First-principles data

CuAl4 in R-3m, on the lattice of AgAl4; r2SCAN+SOC; density of states within about 0.2 eV of the Fermi energy 0.383 states/eV per atom
Cd3HgS4 in Amm2; r²SCAN; lowest zone-center optical phonon frequency (negative if imaginary) 25.30 cm⁻¹; orientation-averaged phonon thermal conductivity at 300 K 2.586 W/(m·K); isotopically pure lattice thermal conductivity κ_pure at 300 K, averaged over x, y and z 2.638 W/(m·K)
tantalum monoxide (TaO) in R-3m; r²SCAN (remark: without LO-TO splitting); ω_max(Γ) 346 cm⁻¹
CaC2-type barium peroxide, strained +3.6% in shear between [001] and [110]; r²SCAN (remark: without LO-TO splitting); ω_max(Γ) 909 cm⁻¹; vs measured: unstrained BaO2 (I4/mmm): highest zone-centre phonon = 843 cm⁻¹ (powder, Raman)
CuV2O6 in P-1, +1% uniaxial strain along [001], other dimensions held; HSE06; mean nearest-neighbor separation 1.720 Å; minimum first-shell distance around V 1.629 Å; first-shell V bond distance (max.) 1.983 Å
sodium zinc arsenate (NaZnAsO4) in I-4; PBEsol; E_form -1.57 eV per atom
Cs3Rb5S4 in Pm; PBEsol; average volume per atom 36.2 Å3/atom
barium magnesium sulfide BaMg2S3 in Immm; PET-OMat-S (machine-learned potential); average volume per atom 23.5 Å3/atom